{"compound": "anatase TiO2", "space_group": "I41/amd", "system": "at 4 GPa", "method": "GGA-PBEsol", "remark": "without LO-TO splitting", "highest zone-center phonon [cm⁻¹]": 636, "experiment": "TiO2 (anatase, I41/amd) at ambient pressure: highest zone-centre phonon 639 cm⁻¹ (powder, Raman)"}
{"compound": "YGa2AlN4", "space_group": "Pm", "method": "PET-OMAD-S (machine-learned potential)", "remark": "without LO-TO splitting", "highest zone-center phonon [cm⁻¹]": 724}
{"compound": "KMgSb", "space_group": "P4/nmm", "system": "-3% (001) biaxial strain", "method": "rSCAN", "remark": "doubtful", "hole mass (harmonic mean over directions) [m_e]": 0.519}
{"compound": "CSiO4", "space_group": "P-6m2", "method": "LDA", "density [g/cm³]": 2.201, "mean distance to the nearest neighbour [Å]": 1.413, "lattice constant a [Å]": 4.805, "lattice constant c [Å]": 7.854, "mean distance from the C site to its 4 nearest neighbours [Å]": 1.355}